DFT results

Task: estimate the r2SCAN0 result for NaAu2AlF6 (R-3).
Answer: calculated direct band gap 3.788 eV

Measurements on LaCuSi (P63/mmc) find a = 4.265, c = 8.154 Å (diffraction).
Q: What does r²SCAN give for LaCuSi (P63/mmc)?
A: The unit cell dimension a is 4.219 Å, the c is 8.374 Å, the density is 5.932 g/cc, the mean NN distance is 2.694 Å, the d_min(La–first shell) is 3.212 Å and the maximum first-shell bond length around lanthanum is 3.212 Å.

Task: estimate the MACE-MPA-0 (machine-learned potential) result for Rh2PdZn3 (P4/mmm) (remark: without LO-TO splitting).
Answer: highest phonon wavenumber at q = 0 (without LO–TO splitting) 193 cm-1

Task: estimate the HISS result for BaNiZnAl2 (I4mm).
Answer: calculated band gap Eg 0.00 eV

Task: estimate the GGA-PBEsol result for TiNi5P (P4/mmm).
Answer: average DOS within approximately ±0.2 eV of the Fermi level 0.526 states/eV per atom, shear modulus (VRH average) 80.09 GPa, Young's modulus E in the Hill approximation 213.3 GPa, second-order elastic constant C11 295.6 GPa, second-order elastic constant C12 174.8 GPa and second-order elastic constant C13 166.0 GPa

Task: estimate the PET-MAD-S 1.6 (machine-learned potential) result for Rh3Al (P63/mmc).
Answer: formation energy from the elements -0.49 eV/atom

Q: What does GGA-PBEsol give for Sc2PdZn (P4/mmm)?
A: The cell volume per atom is 17.7 A^3/atom.

Measurements on Sn2S3 (Pnma) find a formation enthalpy of -263.59 kJ/mol (298 K).
Q: What does r2SCAN+rVV10 give for Sn2S3 (C2/m)?
A: The formation energy from the elements is -0.52 eV/atom.

Task: estimate the PET-OMAD-S+D3(BJ) (machine-learned potential) result for Zr3SSe5 (P3m1) (remark: without LO-TO splitting).
Answer: highest phonon wavenumber at q = 0 (without LO–TO splitting) 326 cm-1

Q: What does GGA-PBEsol give for Hg4S2SeTe (P-4m2) (remark: without LO-TO splitting)?
A: The highest phonon wavenumber at q = 0 (without LO–TO splitting) is 236 cm-1.

Task: estimate the r²SCAN result for Sr4N2HI (R-3m).
Answer: total (electronic + ionic) dielectric constant 16.4

Q: What does GGA-PBEsol give for Ag3TaSe2Te2 (Cmm2)?
A: The K0 is 24 GPa.